DFT results

1. cubic Nb₃Ir in Pm3̄n, No. 223: PET-OMAD-S (machine-learned potential) polycrystalline shear modulus in the Voigt-Reuss-Hill approximation 85.27 GPa, Hill Young's modulus E_H 224.8 GPa, elastic stiffness coefficient c11 358.0 GPa, elastic stiffness coefficient c12 129.7 GPa, elastic stiffness coefficient c44 70.05 GPa, Poisson's ratio (Hill) 0.318
2. BaNiSnSb in Cmcm: GGA-PBEsol computed E_g 0.00 eV
3. rhombohedral Hf₂VMo₂ in R3̄m, No. 166, +1.2% uniaxial deformation along [112̄0]: r²SCAN a-axis lattice constant 4.632 Å, length of lattice vector c 13.93 Å, crystallographic density D_x 11.44 g/cm³, mean nearest-neighbor separation 2.699 Å, shortest center-to-vertex distance in the V coordination polyhedron 2.834 Å, longest V–neighbour distance in the first coordination sphere 3.190 Å
4. Rh4ZnGe2 in P4/mmm: r²SCAN atomic volume 14.3 Å3/atom
5. tetragonal ordered Mg₀.₂₅Cd₀.₇₅S in I4̄2m, No. 121: r²SCAN+rVV10+SOC atomic volume 24.3 Å3/atom
6. tetragonal Y₂ScInO in P4/mmm, No. 123: OFR2 N(E) within ~0.2 eV of E_F 0.688 states/eV per atom
7. tetragonal CaNiCuSi₂ in I4̄m2, No. 119: PET-OMat-S (machine-learned potential) (remark: without LO-TO splitting) highest Γ-point phonon frequency 366 1/cm
8. Cs2SrMnI2Br4 in I4/mmm: GGA-PBEsol magnetization M 0.50 Bohr magnetons per atom
9. MgSe in P42/mnm: MGGAC computed lowest direct bandgap 4.235 eV [measured: MgSe (zinc blende, F-43m): band gap = 4.05 eV (300 K)]
10. tetragonal Sr₂IrH₅ in I4mm, No. 107, +3.6% uniaxial deformation along [001]: r²SCAN strain energy E_s 4.754 meV/atom, σ (uniaxial, tension positive) 3.062 GPa
11. Ba2SrH3O3Br3 in R3: HSE (remark: doubtful: it includes the strain energy of another functional's geometry) mixing energy relative to SrHOBr and BaHOBr in the P3m1 structure -3.521 meV/atom
12. trigonal ordered ZnSe₀.₁₂₅Te₀.₈₇₅ in P3m1, No. 156, ε_biax = -3% in the (101̄0) plane: r²SCAN (remark: without LO-TO splitting) highest Γ-point phonon frequency 236 1/cm
13. orthorhombic Mg₂GeO₄ in Imma, No. 74: HSE atomic volume 10.3 Å3/atom [measured: Mg2GeO4 (Fd-3m): volume = 10.01 Å³/atom (diffraction)]
14. monoclinic VSb₄ in C2/c, No. 15: DFT-LDA (remark: doubtful: it includes the strain energy of another functional's geometry) formation enthalpy 0.08 eV/atom
15. monoclinic Sr₂Sc₃InO₈ in Cm, No. 8, ε_biax = +2.25% in the (100) plane: SevenNet-0 (machine-learned potential) lowest optical-branch frequency at the BZ center (negative for an imaginary mode) 73.95 1/cm
16. Cd2Zn4S3Se3 in P3m1, +0.5% biaxial strain in the (10-10) plane: DD-RSH-CAM computed E_g 2.17 eV
17. Ca2SiO4 in Fddd: rigid-ion Morse (force field) polycrystalline shear modulus in the Voigt-Reuss-Hill approximation 43.13 GPa, Hill Young's modulus E_H 113.2 GPa, Poisson's ratio (Hill) 0.312, longitudinal sound velocity v_l (polycrystalline) 7.198 km s⁻¹, aggregate shear-wave velocity V_S 3.760 km s⁻¹, Debye temperature derived from elastic moduli 527.4 K [measured: Ca2SiO4 (phase not stated): Young's modulus = 140 GPa]
18. tetragonal BaLaPd₂ in P4/mmm, No. 123: GGA-PBEsol Debye temperature derived from elastic moduli 173.0 K
19. rhombohedral CdGa₄P₄Se in R3m, No. 160, +0.5% uniaxial deformation along [0001]: HSE computed lowest direct bandgap 2.120 eV
20. orthorhombic In₄AlN₄As in Imm2, No. 44: SevenNet-l3i5 (machine-learned potential) atomic volume 17.0 Å3/atom
21. IrIn6 in P4/mmm, -1% biaxial strain in the (001) plane: GGA-PBEsol N(E) within ~0.2 eV of E_F 0.495 states/eV per atom, strain energy E_s 0.768 meV/atom, mean in-plane stress (negative in compression) -0.546 GPa
22. ilmenite-type ZnSiO₃ in R3̄, No. 148, at 5 GPa: r²SCAN change in cell volume -2.209 %
23. hexagonal BaCuGa in P6̄m2, No. 187: HISS (remark: without LO-TO splitting) highest Γ-point phonon frequency 142 1/cm
24. ilmenite-type ZnSnO₃, ε_biax = -1.5% in the (0001) plane: SevenNet-l3i5 (machine-learned potential) strain energy E_s 5.474 meV/atom, mean in-plane stress (negative in compression) -4.960 GPa